- monoclinic NaLiCO3 (No. 12): PBE atomic volume 11.5 Å³/atom; vs measured: NaLiCO3 (P1): volume = 10.78 Å³/atom (295 K, diffraction)
- rocksalt YSb, Sb_i^0 center, 32-atom supercell: PBEsol density of states N(E) averaged over approximately E_F ± 0.4 eV 0.317 states/eV per atom
- SnGe6Si3 (R3m), neutral Ge vacancy (site 4 of 6), 30-atom cell, from the pure elements: r²SCAN ΔE_f 3.08 eV
- monoclinic SiGe2N4 (No. 11), V_Si^0 center, 28-atom supercell: AM05 computed largest gap near E_F 2.227 eV, computed energy separation between the highest filled and lowest empty states 0.000 eV
- rocksalt TiN (No. 225): GFN1-xTB (tight binding) modulus of rigidity (Hill average) 103.7 GPa, E_VRH 271.6 GPa, stiffness matrix element C11 376.7 GPa, stiffness matrix element C12 167.7 GPa, stiffness matrix element C44 103.2 GPa, Voigt-Reuss-Hill Poisson ratio ν_VRH 0.309; vs measured: shear modulus = 173 GPa (Brillouin scattering), Young's modulus = 440 GPa, C11 = 625 GPa (cubic), C12 = 165 GPa (cubic), C44 = 163 GPa (cubic), Poisson's ratio = 0.25
- orthorhombic Nb2AsP(100) surface (No. 44), 8.5 Å thick film: PBE vacuum work function 4.59 eV
- monoclinic Al3InGa2P2Sb4 (No. 5): PBEsol modulus of rigidity (Hill average) 32.03 GPa, E_VRH 81.48 GPa, highest Γ-point phonon frequency of the simulation cell 371.8 cm-1, enthalpy of mixing ΔH_mix from the I-4m2 end members In2GaPSb2 and Al2GaPSb2 0.357 meV atom⁻¹, Voigt-Reuss-Hill Poisson ratio ν_VRH 0.272, empirical-model Hv 4.836 GPa
- Bi2S3, free-standing 2D crystal: PBE+D3(BJ) hole effective mass (harmonic mean over directions) 0.853 m_e
- hexagonal K2Pb3C3O9F2 (No. 194), free-standing 2D crystal, 1 layer thick: PBE+D3(BJ) cleavage energy 0.52 J m-2
- trigonal HgMg3S2Te2(11-20) surface (No. 156), 4.3 Å thick film: WC E_vac − E_VBM 5.93 eV
- Sn2GeSiO8 (Cmm2), neutral Li interstitial, 24-atom cell, from the pure elements: PBE+D3 (remark: doubtful: it includes the strain energy of another functional's geometry) ΔE_f -0.98 eV
- orthorhombic SiP2 (No. 55), free-standing 2D crystal, 1 layer thick: PBE+D3(BJ) cleavage energy 0.44 J m-2